{"compound": "BaAgAuSiSe4", "space_group": "C2, monoclinic", "method": "DFT-HSE06", "mean distance from Au to its 2 nearest neighbours [Å]": 2.459, "mean distance from Ag to its 2 nearest neighbours [Å]": 2.566}
{"compound": "Pt3CdAg", "space_group": "P2/m, monoclinic", "method": "DFT-PBEsol", "volume [Å³/atom]": 15.8}
{"compound": "YFI2", "space_group": "P6_3/mmc, hexagonal", "system": "(11-20) biaxial strain, ε = +1.5%", "method": "vdW-DF", "energy relative to the unstrained cell [meV/atom]": 1.732, "mean in-plane stress, positive in tension [GPa]": 0.623}
{"compound": "PdPtF6", "space_group": "R-3, rhombohedral", "method": "DFT-r2SCAN", "lattice constant a [Å]": 5.033, "lattice constant c [Å]": 14.49, "density [g/cm³]": 6.512, "mean distance to the nearest neighbour [Å]": 1.988, "shortest distance from F to its first shell of neighbours [Å]": 1.971, "longest distance from F to its first shell of neighbours [Å]": 2.107, "measured": "a = 5.038, c = 14.316 Å (diffraction)"}
{"compound": "Ta3CN2", "space_group": "Amm2, orthorhombic", "method": "DFT-HSE06", "remark": "doubtful: it includes the strain energy of another functional's geometry", "formation energy [eV/atom]": -1.00}
{"compound": "ordered InP0.25Sb0.75", "space_group": "P-4m2, tetragonal", "method": "DFT-r2SCAN", "lowest optical phonon at the zone centre (negative if imaginary) [cm⁻¹]": 37.61}
{"compound": "HfPdZn4", "space_group": "P6/mmm, hexagonal", "method": "DFT-PBEsol", "resistivity times mean free path, ρλ (in the basal plane) [10⁻¹⁶ Ω m²]": 18.30, "resistivity times mean free path, ρλ (along c) [10⁻¹⁶ Ω m²]": 13.09, "Poisson's ratio (Hill average)": 0.306, "longitudinal speed of sound in a polycrystal [km/s]": 4.583, "transverse speed of sound in a polycrystal [km/s]": 2.425, "elastic Debye temperature [K]": 327.8}
{"compound": "ordered Al0.5Ga0.5SiO3", "space_group": "P31m, trigonal", "method": "rMS-RPBEl", "formation energy [eV/atom]": -2.30}
{"compound": "DyIrSi3", "space_group": "I4mm, tetragonal", "system": "+1% uniaxial deformation along [100]", "method": "DFT-HSE06", "net magnetic moment [μB/atom]": 0.99}
{"compound": "ordered Sc0.6Al0.4N", "space_group": "R-3m, rhombohedral", "method": "DFT-HSE06", "calculated smallest direct gap [eV]": 2.730}
{"compound": "In3Ga4P6As", "space_group": "R3m", "system": "+1.5% biaxial strain in the (0001) plane", "method": "DFT-HSE06", "lattice constant a [Å]": 4.077, "lattice constant c [Å]": 68.65, "density [g/cm³]": 4.457, "mean distance to the nearest neighbour [Å]": 2.427, "shortest distance from As to its first shell of neighbours [Å]": 2.487, "longest distance from As to its first shell of neighbours [Å]": 2.637}
{"compound": "TaPt", "space_group": "R-3m, rhombohedral", "method": "RPA@r²SCAN", "energy relative to the P4/mmm structure [meV/atom]": 300.4}